Simulation summary

crystal  symmetry  case  functional  remark  atomic volume [Å³ per atom]  observed
Li2Ni3NbO8  P63mc  -  PBE  -  10.0  -
ZrTi2N2O  I4mm  +1% biaxial strain in the (100) plane  PBEsol  -  10.4  -
Ti7Co6B8  P6/m  -  PBE  -  10.1  -
BST50 (BaSrTi2O6)  P4mm  -1.5% (001) biaxial strain  rigid-ion Morse (force field)  doubtful  12.3  -
Sn2GePb  P3m1  -  PBE+SOC  -  35.6  -
Ge4S2SeTe  I-4m2  at 4 GPa  LDA  -  19.9  -
NbOs2Al  Fm-3m  -  LDA  -  14.6  -
WCrP2Cl2  P-6m2  -  rev-vdW-DF2  -  16.3  -
Si2CGe  P3m1  -  PET-OMat-S (machine-learned potential)  -  15.4  -
PtCu2  P-3m1  +0.5% biaxial strain in the (0001) plane  EAM (force field)  -  12.5  -
InB2AlN4  P-4m2  -  PET-OMat-S (machine-learned potential)  -  9.2  -
β-Ga2O3  C2/m  -  PET-OMat-S (machine-learned potential)  -  11.0  volume = 10.44 Å³/atom (273 K, diffraction)
CdHgBr2I2  P-4m2  -1% [110] uniaxial strain  PBE+D3(BJ)  -  36.7  -
In2SbAs  I-42m  -  PET-OMat-S (machine-learned potential)  -  33.0  -
Ti2TaCo3  Cm  -  PBEsol  -  13.1  -
InAl2AsSb2  Cm  -  MACE-MPA-0 (machine-learned potential)  -  29.3  -
Be4TeO7  F-43m  -1.5% (111) biaxial strain  PBEsol  -  9.0  unstrained Be4TeO7 (F-43m): volume = 9.06 Å³/atom (diffraction)
rock-salt potassium bromide  -  -  r2SCAN  -  36.1  volume = 35.94 Å³/atom (diffraction)
HFeO2  Pmn21  -  MACE-MPA-0 (machine-learned potential)  -  8.8  HFeO2 (Cmc21): volume = 9.32 Å³/atom (diffraction)
Sc2GaAlO6  R3  -  SevenNet-0 (machine-learned potential)  -  10.6  -
FeTaO2Se2  P2/m  -  PBEsol  -  15.6  -
Ba2BiTaO6  R-3  +0.8% biaxial strain in the (10-10) plane  PET-OMAD-S+D3(BJ) (machine-learned potential)  doubtful: the cells may differ in a second way, such as a distortion that only some of them made, so their differences needn't come from the stated change  15.3  -
Ta10Ge5Si  Fmm2  +1.2% (001) biaxial strain  MACE-MPA-0 (machine-learned potential)  -  16.6  -
GeSi2O6  C222  +3% [001] uniaxial strain  PET-MAD-S 1.6 (machine-learned potential)  -  14.6  -
AlTi2VO8  I-4  -  PET-MAD-S 1.6 (machine-learned potential)  -  9.4  -
BaHoMn2O6  Cmmm  -  PBE+U  -  11.9  -
WMoO6  P4mm  -  WC  -  14.0  -
CoNi3Ge2Si2  Pm  -  SevenNet-l3i5 (machine-learned potential)  -  12.8  -
beta-cristobalite silicon dioxide  Fd-3m  -  BKS (force field)  -  16.9  volume = 15.04 Å³/atom (diffraction)
MoRh  R-3m  +2% (0001) biaxial strain  PBE  -  15.3  -
Ru2CoNiSi8  P2/m  at 6 gigapascals  PET-OMat-S (machine-learned potential)  -  13.7  -
Ruddlesden–Popper KLaTiO4  -  at 5 gigapascals  LDA  -  13.0  KLaTiO4 (P4/nmm) at ambient pressure: volume = 14.20 Å³/atom (298 K, diffraction)